Computed values

Compound & Symmetry & System & Functional & Theoretical energy gap [eV] & experiment \\
\hline
Y2TiO5 & Cmcm & - & B3LYP & 5.03 & - \\
intermetallic YPt$_2$InBi & #129 & - & GGA-PBEsol & 0.00 & - \\
Al$_6$Se$_5$S & - & sheet & HSE06@PBE & 2.75 & - \\
LiHS & #54 & - & AM05 & 3.36 & - \\
scandium aluminum oxide ScAl$_3$O$_6$ & #8 & (100) biaxial strain, ε = +3.6% & PBE0 & 6.64 & - \\
alpha-CsPbBr$_3$ & - & [110] axis strained uniaxially by +1.2% & GGA-PBEsol & 1.40 & - \\
LiSbWO$_6$ & #74 & - & HSE06@PBE & 4.56 & - \\
hafnium tin selenide HfSnSe$_4$ & - & sheet, biaxial strain ε$_∥$ = +1% & r²SCAN & 0.00 & - \\
LuVHg & Fmm2 & - & r²SCAN & 0.26 & - \\
indium yttrium aluminum nitride In$_2$YAlN$_4$ & #82 & - & HSE & 2.24 & - \\
TiNbGe$_2$Si$_2$ & #5 & strained +1.5% in shear between [100] and [010] & GGA-PBE & 0.00 & - \\
intermetallic IrAuAg$_2$ & #25 & - & GGA-PBEsol & 0.00 & - \\
cubic BaCl2 & Fm-3m & -1.5% uniaxial strain along [001] & GW (G₀W₀@PBE) & 7.63 & - \\
aluminum antimonide AlSb & - & (001) biaxial strain, ε = -1.2% & GW (G₀W₀@PBE) & 1.62 & unstrained AlSb (F-43m): band gap 1.6 eV \\
Sc$_2$GeSiO$_7$ & #8 & - & HSEsol & 6.48 & - \\
Ge4SSe2Te & Pm & +4.5% uniaxial strain along [010] & HSE06@PBE & 0.81 & - \\